DFT results

## MoVO5 (P4/nmm, No. 129)
r2SCAN+U results
atomic volume: 13.8 Å^3/atom
experiment: MoVO5 (P4/n): volume 13.30 Å³/atom (diffraction)

## Sc2CF2 (R-3m, No. 166)
r2SCAN+rVV10 results
atomic volume: 13.0 Å^3/atom

## InTi3 (I4/mmm, No. 139)
DFT (r2SCAN) results
atomic volume: 18.2 Å^3/atom

## Li3Cr2O5 (P-1)
r2SCAN+U results
atomic volume: 8.5 Å^3/atom

## TiGe2O6 (C2, No. 5)
hybrid DFT (HSE06) results
atomic volume: 15.8 Å^3/atom

## Te7SCl2 (P1)
r2SCAN+D4 results
atomic volume: 36.3 Å^3/atom

## TiHfSr2O6 (I4/m, No. 87)
DFT (r2SCAN) results
atomic volume: 12.8 Å^3/atom

## TiCdBaS4 (I-4, No. 82)
DFT (PBE) results
atomic volume: 27.9 Å^3/atom

## RhCo2Fe2 (R-3m, No. 166)
DFT (r2SCAN) results
atomic volume: 12.1 Å^3/atom

## Cu2CoO4 (P-1)
r2SCANh results
atomic volume: 10.3 Å^3/atom

## LaAgO2 (R-3m, No. 166)
DFT (PBEsol) results
atomic volume: 18.9 Å^3/atom

## BaAgF4 (I4/mcm)
r2SCAN+rVV10 results
atomic volume: 17.3 Å^3/atom

## Mg3BN3 (P-6m2, No. 187)
hybrid DFT (HSE06) results
atomic volume: 12.4 Å^3/atom
experiment: Mg3BN3 (P63/mmc): volume 12.46 Å³/atom (diffraction)

## LiAsTeS (Pmc21)
r2SCAN+D4 results
atomic volume: 24.1 Å^3/atom

## Ag2PtPd (R-3m, No. 166)
r2SCAN+rVV10 results
atomic volume: 15.7 Å^3/atom

## V4LiO4F (P21/m, No. 11)
r2SCAN+rVV10 results
atomic volume: 9.4 Å^3/atom

## ZrAgCsSe3 (Cmcm, No. 63)
DFT (r2SCAN) results
atomic volume: 28.5 Å^3/atom

## LiGaS2 (I-42d)
r2SCAN+rVV10 results
atomic volume: 19.7 Å^3/atom
experiment: LiGaS2 (Pna21): volume 19.90 Å³/atom (diffraction)

## tetragonal YOCl (P4/nmm)
DFT (r2SCAN) results
atomic volume: 16.9 Å^3/atom
experiment: volume 16.75 Å³/atom (diffraction)

## MnMg3Se4 (P-4m2, No. 115)
r2SCAN+rVV10 results
atomic volume: 25.7 Å^3/atom

## Cs4AgCl5 (C2)
r2SCAN+rVV10 results
atomic volume: 32.0 Å^3/atom

## Au2La (P6/mmm, No. 191), non-spin-polarized
DFT (r2SCAN) results
atomic volume: 24.3 Å^3/atom

## BiSrCs (Pnma, No. 62)
r2SCAN+rVV10 results
atomic volume: 45.3 Å^3/atom

## Ni(OH)3·H2O (Pc, No. 7)
DFT (r2SCAN) results
atomic volume: 6.5 Å^3/atom

## LuSBr (Pmmn, No. 59)
DFT (PBE) results
atomic volume: 32.8 Å^3/atom

## AlPtSi (Pnma, No. 62)
DFT (r2SCAN) results
atomic volume: 15.6 Å^3/atom

## PtMnY (P-62m, No. 189)
DFT (r2SCAN) results
atomic volume: 20.3 Å^3/atom

## Ca5B3O9F (Cm, No. 8)
DFT (r2SCAN) results
atomic volume: 12.6 Å^3/atom
experiment: volume 12.59 Å³/atom (diffraction)

## AlKSe2 (C2/c, No. 15)
r2SCANh results
atomic volume: 28.2 Å^3/atom

## NiCs2F5 (P4/mmm, No. 123)
r2SCAN+U results
atomic volume: 20.9 Å^3/atom

## Mo2K3NF6 (I4/mmm, No. 139)
DFT (r2SCAN) results
atomic volume: 15.8 Å^3/atom

## AlTl3F6 (P-3m1, No. 164)
DFT (PBE) results
atomic volume: 19.9 Å^3/atom